OFR2 run on SnZn7 (space group Fm-3m) finished: volume = 15.8 Å³ per atom
r2SCAN meta-GGA run on Ti3Pd2Ni2P4 (space group Pm) finished: volume = 14.2 Å³ per atom
HSE06 hybrid DFT run on AlKSiO4 (space group I-4), -0.5% biaxial strain in the (001) plane finished: volume = 15.4 Å³ per atom [experiment: unstrained AlKSiO4 (P63): volume = 14.32 Å³/atom (diffraction)]
DFT (PBEsol) run on stannite ZnCu2GeS4 finished: volume = 18.2 Å³ per atom
rev-vdW-DF2 run on Bi2Se2Te (space group R3m), +3% biaxial strain in the (0001) plane finished: volume = 31.5 Å³ per atom [experiment: unstrained Bi2Se2Te (R-3m): volume = 29.43 Å³/atom (diffraction)]
HSE06 hybrid DFT run on YZn2SrTe4 (space group P2/m) finished: volume = 29.8 Å³ per atom
DFT (PBEsol) run on Co8TiNb2Ta (space group P3m1) finished: volume = 12.1 Å³ per atom
BEEF-vdW run on AuAg2SbTe4 (space group I-42m) finished: volume = 34.8 Å³ per atom
r2SCAN meta-GGA run on CsCl-type SrTe (space group Pm-3m) finished: volume = 34.0 Å³ per atom
PET-MAD-S 1.6 (machine-learned potential) run on In2ZnZr3 (space group P4/mmm) finished: volume = 20.7 Å³ per atom
DFT (PBEsol) run on Co4IrTa (space group F-43m) finished: volume = 11.9 Å³ per atom
HSE06+D3(BJ) run on SnVW2S8 (space group Imm2), -2.25% biaxial strain in the (010) plane finished: volume = 17.2 Å³ per atom